According to PBEsol, a N-for-O substitution (2-fold site) in titania (TiO2) (space group Pnma) (substitution level 1/16) has a largest on-site spin moment of 0.696 Bohr magnetons.
At the PBEsol level, a Cl-for-O substitution in scheelite-type lead(II) tungstate (substitution level 1/16) (remark: doubtful) shows a largest on-site spin moment of 0.281 Bohr magnetons.
According to HSE06, CdCl2-type cobalt dichloride has a largest on-site spin moment of 2.638 Bohr magnetons. Experimentally, it has an ordered moment of 3.1 μB (rhombohedral, for Co, neutron diffraction).
According to vdW-DF-C09, the (100) surface of alpha-CuV2O6 (space group P-1) (13.3 Å film) (remark: doubtful) has a largest on-site spin moment of 0.227 Bohr magnetons.
According to mBJ, a neutral missing Ge atom (site 1 of 2) in GeSi2N4 (space group Pm) (28-atom simulation cell) has a largest on-site spin moment of 0.613 Bohr magnetons.
At the PBE level, the GdScSi2 (010) surface (space group Amm2) (6.3 Å thick film) shows a largest on-site spin moment of 7.061 Bohr magnetons.
At the r2SCAN level, chromium orthoniobate (CrNbO4) (space group I-4m2) shows a largest on-site spin moment of 2.859 Bohr magnetons.
At the PBE+U level, NiBi2TiS6 (space group R3) (remark: not the ground state) shows a largest on-site spin moment of 1.565 Bohr magnetons.
At the SCAN level, a neutral missing Al atom in ordered Ga0.75Al0.25N (space group Amm2) (32-atom simulation cell) shows a largest on-site spin moment of 0.530 Bohr magnetons.
According to r2SCAN, LiCrS2 (space group C2/m) has a largest on-site spin moment of 2.747 Bohr magnetons. In the lab, LiCrS2 (P-3m1) shows an ordered moment of 2.26 μB (powder, for Cr, neutron diffraction).
According to r2SCAN, Rb4VS4 (space group P-43m) has a largest on-site spin moment of 1.074 Bohr magnetons.
At the LDA level, a thin film exposing the (0001) face of elemental silver (Ag) (about 14 Å thick, with iron in place of the outermost silver) (remark: doubtful) shows a largest on-site spin moment of 3.023 Bohr magnetons.
At the PBEsol level, HfTi2VO8 (space group P-1) shows a largest on-site spin moment of 0.730 Bohr magnetons and a formation energy referenced to the C2/m phases of Ti3VO8 and Hf3VO8 of 13.92 meV atom⁻¹.
According to PBEsol, MgZnV2F10 (space group C2) has a largest on-site spin moment of 1.811 Bohr magnetons and a formation energy referenced to the C2/c phases of MgVF5 and ZnVF5 of -0.354 meV atom⁻¹.
At the HSE06 level, TiTaO4 (space group I41md) shows a largest on-site spin moment of 0.672 Bohr magnetons.
At the PBE level, Cs2MnH5F (space group I4mm) shows a largest on-site spin moment of 3.315 Bohr magnetons.
At the PBEsol+U level, CdMnS2 (space group R3m) shows a largest on-site spin moment of 4.465 Bohr magnetons.
According to PBEsol+U, Ba2TiMnO6 (space group Fm-3m) (remark: not the ground state) has a largest on-site spin moment of 2.644 Bohr magnetons.
According to PBE, a N-for-S substitution in Li5CuO2S (space group P4/mmm) (substitution level 1/4) has a largest on-site spin moment of 0.475 Bohr magnetons.
According to PBEsol, the EuGaAl2As (11-20) surface (space group P3m1) (4.2 Å thick film) has a largest on-site spin moment of 6.761 Bohr magnetons.
According to r2SCAN, LiNbO3-type manganese metastannate has a largest on-site spin moment of 4.056 Bohr magnetons.
At the PBE level, the CeCuBi (110) surface (space group F-43m) (4.8 Å thick film) shows a largest on-site spin moment of 0.792 Bohr magnetons, a N(E) within ~0.2 eV of EF of 2.538 states/eV per atom and a spin polarization P close to the Fermi level of 55.28 %.
According to PBEsol, Ru substituting for Ta in ferroelectric LiTaO3 (space group R3c) (1 in 8) (remark: doubtful) has a largest on-site spin moment of 1.849 Bohr magnetons.
According to PBEsol, a Ga-for-Cd substitution in CdPtF6 (space group R-3) (substitution level 1/4) has a largest on-site spin moment of 0.685 Bohr magnetons.
At the PBE+U level, MnHg2S3 (space group I-4m2) shows a largest on-site spin moment of 4.430 Bohr magnetons.
At the r2SCAN level, lithium hexafluoroferrate(III) (Li3FeF6) (space group P-31m) shows a largest on-site spin moment of 4.234 Bohr magnetons.
At the PW91 level, the 1T-Li2MnO2 (0001) surface (15.7 Å thick film) shows a largest on-site spin moment of 4.519 Bohr magnetons.
According to PBEsol, a sheet of Cr3CoS4Br4 has a largest on-site spin moment of 2.876 Bohr magnetons.
At the PBEsol level, the (110) surface plane of europium hexaboride (EuB6) (space group Pm-3m) (11.7 Å thick film) shows a largest on-site spin moment of 6.638 Bohr magnetons.
At the PBE level, the matlockite-type praseodymium oxide chloride (100) surface (4.0 Å thick film) shows a largest on-site spin moment of 1.904 Bohr magnetons.
At the PBE level, InFeO3 (space group R32) shows a largest on-site spin moment of 3.813 Bohr magnetons.
At the HSE06 level, Zn17GaSe3S6Te9 (space group Cm) shows a largest on-site spin moment of 0.229 Bohr magnetons.